Formula & Space group & Case & Theory & Remark & Result & measured \\
\hline
B2PN & P-4m2 & - & MACE-MPA-0 (machine-learned potential) & doubtful: it relaxed to a cell whose proportions differ from the given one's by over 8%; without LO-TO splitting & highest-frequency Γ mode without LO–TO splitting 607 cm⁻¹ & - \\
Zn2PN3 & Cmc21 & +2% biaxial strain in the (010) plane, other dimensions held & r2SCAN & without LO-TO splitting & highest-frequency Γ mode without LO–TO splitting 952 cm⁻¹ & - \\
PtNiSe$_4$ (platinum nickel selenide) & #10 & constrained to the PtNiS$_4$ lattice & r2SCAN+D3(BJ) & - & lowest zone-center optical phonon frequency (negative if imaginary) 110.0 cm⁻¹ & - \\
SrGaTaSe$_5$ (strontium gallium tantalum selenide) & #15 & - & r2SCAN & - & D$_{calc}$ 5.673 g/cm3; average nearest-neighbor distance 2.510 angstrom; a-axis length 8.636 angstrom; cell parameter along the b axis 11.39 angstrom; unit-cell edge length c 9.491 angstrom; conventional unit cell angle β 113.2 ° & - \\
ordered CdI$_{0.5}$Cl$_{1.5}$ & #8 & - & rVV10 & - & lowest zone-center optical phonon frequency (negative if imaginary) 19.05 cm⁻¹ & - \\
Hf2SiPTe2 & P-4m2, No. 115 & - & HSE06+D3(BJ) & - & stiffness matrix element C33 71.85 GPa; stiffness matrix element C44 42.85 GPa; Poisson's ratio (Voigt–Reuss–Hill average) 0.200 & - \\
K$_2$Li$_2$TiS$_4$ (potassium lithium titanium sulfide) & #21 & - & r2SCAN+D3(BJ)+SOC & - & calculated band gap 2.53 eV & - \\
B1 YN & - & under +2.4% shear between [001] and [110] & HSE06 & - & average nearest-neighbor distance 2.441 angstrom; minimum first-shell distance around N 2.441 angstrom; maximum distance from N to its first-shell neighbors 2.441 angstrom & - \\
Ta$_2$Nb$_2$CN & #164 & constrained to the Ta$_2$Mo$_2$CN lattice & r2SCAN & - & average nearest-neighbor distance 2.152 angstrom; mean distance d$_{avg}$ of the 3 nearest atoms from the Nb site 2.141 angstrom & - \\
CoO & P42/mmc & on the lattice of CrO & HSE06 & - & net magnetic moment μ 1.50 Bohr magnetons per atom & - \\
Hf$_2$Pt$_2$Se$_7$Te & #156 & P = 4 GPa & r2SCAN+rVV10 & - & volume change -9.014 % & - \\
Sb$_2$S$_2$Se & #166 & - & LDA & doubtful: the gap is so narrow that the bands may be crossed or inverted & calculated E$_g$^dir 0.027 eV & Sb2S2Se (alloy, Pnma): band gap = 1.42 eV (film, optical transmission) \\
BaCF & #12 & +2.4% equibiaxial strain in (001) & PBEsol & - & cell volume per atom 21.3 Å³ per atom & - \\
LiNbO3-type ZnSnO$_3$ & - & uniaxial [1$\bar{1}$00] strain of +3% & DD-r2SCANH & - & calculated band gap 3.95 eV & unstrained ZnSnO3 (R3c): band gap = 3.4 eV \\
GeBiTe2Se & C2 & -1% biaxial strain in the (001) plane & r2SCAN+D3(BJ) & - & maximum distance from Ge to its first-shell neighbors 2.583 angstrom; ε$_⊥$ (normal to the (001) plane) 0.866 % & - \\
La$_2$MoWN$_6$ (lanthanum molybdenum tungsten nitride) & #6 & - & r2SCAN & - & ΔH$_f$ -1.15 eV per atom & - \\
Ag2GaBO4 & I-4 & -0.75% biaxial strain in the (001) plane & mBJ & - & calculated band gap 1.99 eV & - \\
Zr$_2$SiAsTe$_2$ & #115 & +0.75% equibiaxial strain in (001) & BEEF-vdW & - & cell volume per atom 24.4 Å³ per atom & - \\
Mo-Ru-Ir-Al compound Mo$_2$RuIr$_5$Al$_4$ & #139 & uniaxial [100] strain of +1.6% & HSE06 & - & mean density of states in a window of roughly ±0.4 eV centred on E$_F$ 0.207 states/eV per atom; strain-induced change in total energy 4.377 meV/atom; axial stress under uniaxial loading (tensile positive) 6.275 GPa & - \\
Mg$_2$HgZnTe$_2$Se$_2$ & #25 & - & r2SCAN & - & cell volume per atom 29.3 Å³ per atom & - \\
CsAuZnTeSe & C2/m & - & PET-MAD-S 1.6 (machine-learned potential) & - & Hill-averaged shear modulus G$_H$ 8.20 GPa; Hill-averaged Young's modulus 21.66 GPa; frequency of the highest optical mode at Γ in the computed cell 215.4 cm⁻¹; mixing enthalpy with respect to Cmme CsAuZnSe$_2$ and Cmme CsAuZnTe$_2$ 6.458 meV/atom; Poisson's ratio (Voigt–Reuss–Hill average) 0.321; longitudinal sound speed in the polycrystalline material 2.236 km/s & - \\
Cd$_4$Hg$_2$S$_3$TeSe$_2$ & #8 & -3.6% equibiaxial strain in (001) & HSE06 & - & calculated band gap 0.55 eV & - \\
La$_2$AgCuSi$_2$ (lanthanum silver copper silicide) & #187 & - & PET-OMat-S (machine-learned potential) & - & bulk modulus B$_0$ 75 GPa & - \\
ordered W$_{0.25}$Mo$_{0.75}$N & #35 & - & HSE12+SOC & - & calculated band gap 0.00 eV & - \\